Calculated properties

Q: What does PBEsol give for rhombohedral Mg<sub>2</sub>ZrTiO<sub>6</sub> (space group #146)?
A: The density is 4.363 g/cm³, the mean distance to the nearest neighbour is 1.989 Å, the lattice constant a is 5.190 Å, the lattice constant c is 13.88 Å and the mean distance from the Mg site to its 3 nearest neighbours is 2.029 Å.

Task: estimate the r2SCAN result for KScZr2O6 (space group P4/mmm).
Answer: theoretical smallest direct gap 2.358 eV

Task: estimate the PBEsol result for tetragonal MnCo<sub>3</sub> (space group #123) (under biaxial strain of -2% in the (001) plane).
Answer: magnetic moment 2.04 μB/atom
When unstrained Co0.75Mn0.25 (alloy, Fm-3m) is measured, the saturation moment per atom is 0.5 μB (magnetisation).

Q: What does PET-OMat-S (machine-learned potential) give for tetragonal BaSrV<sub>2</sub>O<sub>6</sub> (space group #123)?
A: The volume is 12.4 Å³/atom.